{"compound": "cubic silver iodide", "space_group": "F-43m", "method": "PET-OMAD-S (machine-learned potential)", "volume per atom [A^3/atom]": 34, "experiment": "volume 34.31 Å³/atom (diffraction)"}
{"compound": "cubic Li8SeO3", "space_group": "Pm-3m", "method": "PBEsol", "remark": "doubtful: the cell and its end members may not have kept one structure", "enthalpy of mixing ΔH_mix from the Fm-3m end members Li2O and Li2Se [meV atom⁻¹]": 170.2}
{"compound": "A15 V3Co", "system": "lattice parameters set to V3Ir values", "method": "BLYP", "N(E) within ~0.2 eV of E_F [states/eV per atom]": 1.020, "highest spin magnetic moment among all atomic sites [μ_B]": 0.000}
{"compound": "rock-salt magnesium oxide", "system": "+2% biaxial strain in (111), no Poisson relaxation", "method": "GW (G₀W₀@PBE)", "theoretical direct gap E_g,dir [eV]": 6.595, "experiment": "unstrained MgO (rocksalt, Fm-3m): band gap 7.5 eV (approximate value)"}
{"compound": "cubic aluminum phosphide", "system": "at 6 GPa", "method": "PBEsol", "C44 [GPa]": 60.37, "Hill-averaged Poisson ratio": 0.321, "polycrystalline longitudinal elastic wave velocity v_l [km s⁻¹]": 8.258, "polycrystalline transverse sound velocity [km s⁻¹]": 4.242, "θ_D from the mean sound velocity [K]": 528.0, "experiment": "AlP (F-43m) at ambient pressure: Debye temperature 687 K (300 K)"}
{"compound": "δ′-niobium nitride", "space_group": "P63/mmc", "system": "-1% biaxial strain parallel to (0001)", "method": "PBEsol", "ρ(300 K) [μΩ-cm]": 15, "experiment": "unstrained NbN (fcc, Fm-3m): resistivity 78 μΩ cm"}
{"compound": "fluorite-type strontium chloride", "method": "GW (G₀W₀@PBE)", "theoretical direct gap E_g,dir [eV]": 8.103, "experiment": "band gap 7.5 eV"}
{"compound": "tetragonal InGa3As4", "space_group": "P-4m2", "method": "PET-OMAD-S (machine-learned potential)", "remark": "without LO-TO splitting", "maximum zone-center phonon frequency (no LO-TO splitting) [cm^-1]": 256}